According to PET-MAD-S 1.6 (machine-learned potential), PtPdBr8 (Imm2) has a lowest optical phonon at the zone centre (negative if imaginary) of 22.49 cm⁻¹.
At the PBE+U level, orthorhombic Ca$_2$MnVO$_5$ (Ima2) shows a net moment of 0.67 μB per atom.
At the PET-OMat-S (machine-learned potential) level, tetragonal zirconium dioxide shows a lowest optical phonon at the zone centre (negative if imaginary) of 92.20 cm⁻¹.
At the optB86b-vdW level, orthorhombic SnGeSi$_2$O$_8$ (Pmmm) shows a mean electron mass of 0.31 electron masses.
At the WC level, RuCo3Ag2 (Pmmm) (on the lattice of RuCo3Ni2) shows a net moment of 0.80 μB per atom.
As measured, WMoS2Se2 (alloy, P63/mmc) has an optical gap of 1.74 eV (nanostructure, UV-Vis absorbance). According to PBE0@PBE, monoclinic WMoS$_2$Se$_2$ (Pm) (+3% biaxial strain in the (001) plane) has a theoretical smallest direct gap of 2.262 eV.
According to PET-OMat-S (machine-learned potential), AgAu7 (Fm-3m) has a shear modulus (Hill average) of 10.30 GPa, a Young's modulus (Hill average) of 30.09 GPa, an elastic constant C11 of 134.2 GPa, an elastic constant C12 of 123.6 GPa, an elastic constant C44 of 15.97 GPa and a Poisson's ratio (Hill average) of 0.461.
According to PBE+D3(BJ), trigonal Hf$_2$S$_3$Se (P3m1) has a lattice constant a of 3.633 Å, a lattice constant c of 11.70 Å, a density of 6.605 g/cm³ and a mean distance to the nearest neighbour of 2.562 Å.